When Co (cubic close-packed (fcc), nanocrystalline, Fm-3m) is measured, the ordered moment is 1.8 μB (film, 21.6 nm, for Co, 300 K, SQUID magnetometry). RPBE gives Co [No. 225] an average DOS within approximately ±0.4 eV of the Fermi level of 1.123 states/eV per atom, a spin polarization P close to the Fermi level of -73.63 % and a highest spin moment of any atom of 1.759 Bohr magnetons.
DFT-PBE gives a neutral Al self-interstitial (Al$_{\mathrm{i}}$) in 2H-AlN (48-atom supercell) a maximum host-atom displacement of 0.902 Å.
MACE-MPA-0 (machine-learned potential) predicts that a (0 0 1)-oriented surface of B1 YBi (film thickness 9.5 Å) has a surface energy σ of 0.47 J/m^2.
DFT-PBE gives a neutral Al monovacancy (V$_{\mathrm{Al}}$) (site 2 of 6) in Al$_2$PAs [No. 6] (24 atoms per supercell, pure elements as reference) (remark: doubtful: the cell, or its vacuum, may be too small for this result) an E$_f$ of 3.35 eV.
rSCAN predicts that Zr substituting for Nb in A15 Nb3Al [Pm-3n] (16.7% Zr) (remark: doubtful: the average over energy may be far from the value at the Fermi level itself, and can even change the other way) has an average DOS within approximately ±0.4 eV of the Fermi level of 1.232 states/eV per atom.
Measurements on CuGaSe2 (I-42d) find an electron affinity of 4 eV. HSEsol gives a (1 1 0)-oriented surface of chalcopyrite CuGaSe$_2$ (film thickness 12.0 Å) a CBM depth below vacuum of 4.19 eV.
DFT (LDA) predicts that the (100) surface of Mn2FeGe [Ama2] (4.2 Å film) has a work function Φ of 4.17 eV.
As measured, Ta3Sb (Pm-3n) has a = 5.26 Å (A15). DFT-PBE predicts that Ta$_3$Sb [No. 223] has an a-axis lattice constant of 5.299 Å, a density of 14.84 g/cm^3, a mean nearest-neighbour distance of 2.728 Å and an average distance from Sb to its 12 nearest neighbors of 2.962 Å.
DFT (LDA) predicts that a neutral I-on-Nb antisite (I$_{\mathrm{Nb}}$) (6-fold site) in Nb$_3$C$_2$I [No. 164] (24 atoms per supercell, pure elements as reference) (remark: doubtful: it includes the strain energy of another functional's geometry) has an E$_f$ of 10.44 eV.
r2SCAN+rVV10 predicts that Sn2ZrTiO6 [R3m] has an elastic Debye temperature θ$_D$ of 391.1 K.
SCAN gives fcc Ca an average DOS within approximately ±0.4 eV of the Fermi level of 1.054 states/eV per atom.
RPBE predicts that TiCo$_2$Mn [No. 225] has a mean Fermi velocity ⟨v$_F$⟩ of 3.187 10⁵ m/s and a highest spin moment of any atom of 2.976 Bohr magnetons.
rVV10 predicts that a sheet of SnGeBr2I2 [P2/m] (3 layers) has a mean nearest-neighbour distance of 2.975 Å, a thickness t measured between outermost atomic centres of 17.23 Å and an average interlayer spacing of 6.652 Å.
DFT-PBE gives As substituting for O in LaOH [P4/nmm] (1 in 8) (remark: doubtful) a calculated widest band gap in the vicinity of the Fermi level of 0.991 eV.
Experimentally, SiO2 (P3121) has a volume of 12.56 Å³/atom (298 K, diffraction). rigid-ion Morse (force field) predicts that α-quartz SiO$_2$ [No. 152] has an atomic volume of 12.7 Å^3/atom.
As measured, FeAsS (P21/c) has a = 5.761, b = 5.684, c = 5.767 Å (single crystal, 298 K, single-crystal X-ray diffraction, on the paper's own axes) and a density of 6.1 g/cm³ (arsenopyrite). DFT-PBEsol gives arsenopyrite (FeAsS) an a-axis lattice constant of 5.661 Å, a unit-cell edge length b of 5.593 Å, a c lattice constant of 5.684 Å, a density of 6.492 g/cm^3, a mean nearest-neighbour distance of 2.224 Å and a β (conventional cell) of 112.2 °.
DFT-PBEsol gives a Mn dopant on a W site (Mn$_{\mathrm{W}}$) in WMoSi$_4$ [No. 74] (16.7% Mn-doped) an average DOS within approximately ±0.4 eV of the Fermi level of 0.161 states/eV per atom.
DFT-PBEsol gives ZnIn$_2$Te$_2$Se$_2$ [No. 42] (remark: doubtful) an electron effective mass of 0.17 mₑ.
PET-OMat-S (machine-learned potential) predicts that a neutral In self-interstitial (In$_{\mathrm{i}}$) in In$_2$GaAlO$_6$ [No. 187] (30 atoms per supercell, pure elements as reference) has an E$_f$ of 5.19 eV.
DFT-PBEsol gives a (1 1 0)-oriented surface of EuO [No. 225] (film thickness 5.3 Å) a highest spin moment of any atom of 6.634 Bohr magnetons.
PBE+D3(BJ) gives GaB$_3$N$_3$As [No. 8] a calculated direct band gap of 0.423 eV.
rev-vdW-DF2 predicts that an ultrathin sheet of BN [No. 187] (5-layer slab) has an electron effective mass of 0.54 mₑ.
r2SCAN+D3(BJ) gives InGaSSe [No. 186] an a-axis lattice constant of 3.804 Å, a c lattice constant of 16.25 Å, a density of 4.822 g/cm^3, a mean nearest-neighbour distance of 2.490 Å and an average interlayer spacing of 8.123 Å.
PET-OMat-S (machine-learned potential) gives BaHfCCl [No. 160] (remark: without LO-TO splitting) a top zone-centre optical mode of 501 cm^-1.
DFT-PBEsol predicts that a (1 1 0)-oriented surface of MgCu [No. 99] (film thickness 6.6 Å) (remark: doubtful) has an average DOS within approximately ±0.2 eV of the Fermi level of 0.456 states/eV per atom.
DFT-PBE gives a neutral Al monovacancy (V$_{\mathrm{Al}}$) (site 5 of 8) in Al$_8$P$_7$As [No. 160] (48-atom supercell) a mean outward relaxation of the nearest neighbours around the defect of -0.006 Å and a maximum host-atom displacement of 0.040 Å.
DFT-PBEsol gives a neutral O vacancy (next to 1 Mg and 3 Zn) in MgZnO2 [P3m1] (36-atom cell) a mean outward relaxation of the nearest neighbours around the defect of -0.131 Å and a maximum host-atom displacement of 0.230 Å.
DFT-PBEsol gives Cd substituting for Al in YAlO3 [R-3c] (12.5% Cd) a total magnetic moment per cell of 0.999 Bohr magnetons and a highest spin moment of any atom of 0.112 Bohr magnetons.
SevenNet-0 (machine-learned potential) predicts that a Mn dopant on a Mo site (Mn$_{\mathrm{Mo}}$) in MoGeSi [No. 107] (on 1 of 9 sublattice sites) has an energy of substitution of 1.12 eV.
DFT (LDA) gives a (0 1 0)-oriented surface of InGa$_2$P$_3$ [No. 44] (film thickness 11.8 Å) (remark: doubtful: it includes the strain energy of another functional's geometry) a surface energy σ of 0.98 J/m^2.
rev-vdW-DF2 gives a neutral W-on-Se antisite (site 1 of 3) in W3MoSe6Te2 [P-6m2] (36-atom cell) a mean outward relaxation of the nearest neighbours around the defect of -0.125 Å and a maximum host-atom displacement of 0.134 Å.
SevenNet-l3i5 (machine-learned potential) predicts that GeC$_2$Si$_3$N$_8$ [No. 6] has an atomic volume of 9.5 Å^3/atom.